ScBi2RuO6 [R3] | SevenNet-l3i5 (machine-learned potential) | V/N: 13.4 Å³ per atom
ordered Ba$_{0.5}$Sr$_{0.5}$TiO$_{3}$ [Fm$\bar{3}$m, cubic], (110)-plane biaxial strain: -2.4% | LDA | V/N: 11.5 Å³ per atom
scandium indium nitride Sc$_{5}$In$_{2}$N$_{7}$ [C2/m, monoclinic] | MACE-MPA-0 (machine-learned potential) (remark: without LO-TO splitting) | highest optical phonon frequency at Γ: 602 cm-1
ordered Ge$_{0.5}$Si$_{0.5}$C [P3m1, trigonal], (0001)-plane biaxial strain: +1% | WC | calculated smallest direct gap: 2.990 eV
c-hafnium dioxide | HSE06@PBE | calculated smallest direct gap: 5.527 eV [lab value: HfO2 (monoclinic, P21/c): smallest direct gap = 5.61 eV (powder, 300 K, diffuse reflectance)]
PbSi$_{5}$N$_{8}$ [R$\bar{3}$m, rhombohedral], (0001)-plane biaxial strain: +1.5% | PET-OMat-S (machine-learned potential) | strain-induced change in total energy: 7.802 meV atom⁻¹ | avg. in-plane stress (+ = tension): 8.407 GPa
Zr$_{3}$SiO$_{8}$ [P$\bar{4}$3m, cubic] | rigid-ion Morse (force field) | V/N: 10.8 Å³ per atom
PbCl$_{2}$ (lead dichloride), 2D form, fixed PbBr$_{2}$ cell | PBEsol | average electron effective mass: 0.44 m0